First-principles data

[DFT-PBEsol] AlCu [Pmmn], on the lattice of PtCu: intrinsic resistivity at 300 K = 6 μΩ·cm [observed: unstrained AlCu (C2/m): resistivity = 8.7 μΩ cm (295 K)]
[DFT (r2SCAN)] CsCl-type PdCa (remark: doubtful): intrinsic resistivity at 300 K = 7 μΩ·cm
[DFT-PBEsol] cubic La3YN [Pm-3m]: intrinsic resistivity at 300 K = 46 μΩ·cm
[DFT-PBEsol] WNb2CN2 [P-6m2]: intrinsic resistivity at 300 K = 36 μΩ·cm
[DFT (r2SCAN)] V [Im-3m], +1.5% uniaxial strain along [001], other dimensions held (remark: doubtful): intrinsic resistivity at 300 K = 32 μΩ·cm [observed: unstrained V (Im-3m): resistivity = 19.6 μΩ cm (electrical conductivity)]
[DFT-PBEsol] L12 LuAl3: intrinsic resistivity at 300 K = 7 μΩ·cm
[DFT (r2SCAN)] tetragonal TiNbC2 [P4/mmm], 1 + 1 superlattice: intrinsic resistivity at 300 K = 18 μΩ·cm
[DFT (r2SCAN)] L12 Ni3Si, +1.6% uniaxial strain along [111] (remark: doubtful): intrinsic resistivity at 300 K = 39 μΩ·cm [observed: unstrained Ni3Si (Pm-3m): resistivity = 93 μΩ cm (293 K)]
[DFT-PBEsol] tetragonal Pt2Si, at 6 GPa: intrinsic resistivity at 300 K = 4 μΩ·cm [observed: Pt2Si (I4/mmm): resistivity = 35.2 μΩ cm (film, 295 K, four-point probe)]
[DFT (r2SCAN)] tetragonal TaIr2Al [P4/mmm]: intrinsic resistivity at 300 K = 9 μΩ·cm
[DFT (r2SCAN)] Os [P63/mmc], +1.6% biaxial strain in the (0001) plane: intrinsic resistivity at 300 K = 8 μΩ·cm [observed: unstrained Os (P63/mmc): resistivity = 8.1 μΩ cm (polycrystal, 273 K, handbook value)]
[DFT-PBEsol] tetragonal WNb3 [P4/mmm]: intrinsic resistivity at 300 K = 11 μΩ·cm
[DFT-PBEsol] tetragonal TiCd [P4/nmm], +2% biaxial strain in the (001) plane: intrinsic resistivity at 300 K = 29 μΩ·cm
[DFT (r2SCAN)] hcp Zn, +2.4% biaxial strain in the (0001) plane: intrinsic resistivity at 300 K = 7 μΩ·cm [observed: unstrained Zn (P63/mmc): resistivity = 5.916 μΩ cm (298 K, near room temperature)]
[DFT-PBEsol] hexagonal TiMoSiC [P63mc], on the lattice of TiMoAlC: intrinsic resistivity at 300 K = 35 μΩ·cm
[DFT-PBEsol] RuO2 [P42/mnm], at 3 GPa: intrinsic resistivity at 300 K = 38 μΩ·cm [observed: RuO2 (rutile, P42/mnm) at ambient pressure: resistivity = 35 μΩ cm (single crystal, 295 K)]
[DFT-PBEsol] trigonal TaMo2CN2 [P3m1], on the lattice of TaNb2CN2: intrinsic resistivity at 300 K = 35 μΩ·cm
[DFT-PBEsol] tetragonal TiMoN [I41md] (remark: doubtful): intrinsic resistivity at 300 K = 101 μΩ·cm
[DFT (r2SCAN)] AuGa2 [Fm-3m], +3% biaxial strain in the (001) plane: intrinsic resistivity at 300 K = 11 μΩ·cm [observed: unstrained AuGa2 (Fm-3m): resistivity = 12.9 μΩ cm (293 K, quoted from Jan and Pearson)]
[DFT (r2SCAN)] rock-salt LaTe [Fm-3m], -1.5% biaxial strain in the (111) plane: intrinsic resistivity at 300 K = 28 μΩ·cm [observed: unstrained LaTe (NaCl type, Fm-3m): resistivity = 50 μΩ cm]
[DFT-PBEsol] fluorite-type CoSi2, -3% uniaxial strain along [001], other dimensions held: intrinsic resistivity at 300 K = 8 μΩ·cm [observed: unstrained CoSi2 (fluorite, Fm-3m): resistivity = 15 μΩ cm (298 K, approximate)]
[DFT-PBEsol] B2 CoAl [Pm-3m]: intrinsic resistivity at 300 K = 4 μΩ·cm [observed: resistivity = 16.6 μΩ cm]
[DFT (r2SCAN)] AlB2-type VB2 [P6/mmm], +4.5% shear strain between [0001] and [11-20]: intrinsic resistivity at 300 K = 8 μΩ·cm [observed: unstrained VB2 (P6/mmm): resistivity = 13 μΩ cm]
[DFT (r2SCAN)] tetragonal IrRhAl2 [P4/mmm], 1 + 1 superlattice: intrinsic resistivity at 300 K = 6 μΩ·cm